First-principles data

Compound & Space group & Case & Theory & Remark & Result & experimental value \\
\hline
FeSi2 & P4/mmm & +1.5% uniaxial strain along [100], other dimensions held & PBE & - & mean distance to the nearest neighbour 2.361 Å; shortest distance from Fe to its first shell of neighbours 2.388 Å; longest distance from Fe to its first shell of neighbours 2.388 Å & - \\
ordered TiSi0.5Ge1.5 & Pc & - & r2SCAN & - & density 6.156 g/cm³; mean distance to the nearest neighbour 2.580 Å; lattice constant a 6.089 Å; lattice constant b 4.976 Å; lattice constant c 6.085 Å; β of the conventional cell 91.15 ° & - \\
PbSi3C2Ge2 & P3m1 & - & r2SCAN+rVV10 & - & density of states within about 0.2 eV of the Fermi level 0.164 states/eV per atom & - \\
RhCo2Ag & P3m1 & - & PBE & - & density of states within about 0.2 eV of the Fermi level 0.798 states/eV per atom; mean Fermi velocity 3.732 10⁵ m/s; spin polarisation near the Fermi level -35.03 %; largest spin moment on one atom 1.821 μB; Drude plasma energy (mean over directions) 5.708 eV; Drude plasma energy (in the basal plane) 6.321 eV & - \\
Co6ZnGeC2 & P4/mmm & +0.8% isotropic strain within the (001) plane & LDA & - & energy relative to the unstrained cell 2.080 meV/atom; mean in-plane stress, positive in tension 4.244 GPa & - \\
NaBaZrBiO6 & F-43m & - & PBEsol & - & calculated band gap 1.18 eV & - \\
CCr2 & P-3m1 & - & PBEsol & - & volume 9.5 Å³/atom & - \\
Zr3HfO8 & P4/mmm & at 4.5 GPa & r2SCAN & - & mean electron mass 0.89 m_e & - \\
WC-type MoP & - & -2% isotropic strain within the (10-10) plane & PBE & - & volume 14.2 Å³/atom & unstrained MoP (P-6m2): volume = 14.35 Å³/atom (diffraction) \\
KGaSSe & - & 2D form & BLYP & - & density of states within about 0.2 eV of the Fermi level 1.432 states/eV per atom & - \\
Au2Ag & P6_3/mmc & - & PBEsol & - & density of states within about 0.2 eV of the Fermi level 0.250 states/eV per atom & - \\
CaTi2GeO6 & Fm-3m & at 6 GPa & optB88-vdW & doubtful & hole mass (harmonic mean over directions) 1.251 m_e & - \\
PbGe2SnTe5 & P3m1 & +1% biaxial strain in the (0001) plane & rev-vdW-DF2 & - & volume 30.5 Å³/atom & - \\
WCr2B3 & Amm2 & -2% isotropic strain within the (001) plane & PET-OMat-S (machine-learned potential) & - & volume 8.9 Å³/atom & - \\
CsTlFBr & P4mm & - & LDA & doubtful & lowest optical phonon at the zone centre (negative if imaginary) 21.60 cm⁻¹ & - \\
YZn2 & P6_3/mmc & - & r2SCAN & - & density of states within about 0.4 eV of the Fermi level 0.622 states/eV per atom & - \\
IrCoAl2 & P4/mmm & +2% uniaxial deformation along [110] & PBEsol & - & density of states within about 0.2 eV of the Fermi level 0.307 states/eV per atom; mean Fermi velocity 4.073 10⁵ m/s; spin polarisation near the Fermi level 14.78 %; largest spin moment on one atom 0.278 μB; energy relative to the unstrained cell 4.929 meV/atom; uniaxial stress, positive in tension 6.468 GPa & - \\
HfZrCN & P3m1 & -2.4% uniaxial deformation along [1-100] & optB88-vdW & - & volume 12.1 Å³/atom & - \\
HfSnS2Se2 & P3m1 & - & PBE+D3(BJ) & - & mean electron mass 0.49 m_e & - \\
Au2CuAl & I-4m2 & - & PET-MAD-S 1.6 (machine-learned potential) & - & energy of formation -0.22 eV/atom & - \\
Ge3C & P2_1/m & - & PBEsol & - & density of states within about 0.2 eV of the Fermi level 0.182 states/eV per atom & - \\
AlNbO4 & Pnc2 & -2.25% isotropic strain within the (100) plane & r2SCAN & without LO-TO splitting & top optical phonon 917 cm-1 & - \\
ordered Na0.25Rb0.75H & Pmmm & under uniaxial strain of +1% in the [010] direction, other dimensions fixed & PBE & - & mean electron mass 0.49 m_e & - \\
CdHg4S5 & I-4m2 & - & Stillinger-Weber (force field) & - & shear modulus (Hill average) 27.25 GPa; Young's modulus (Hill average) 71.99 GPa; elastic constant C11 106.4 GPa; elastic constant C12 40.92 GPa; elastic constant C13 53.17 GPa; elastic constant C33 95.53 GPa & - \\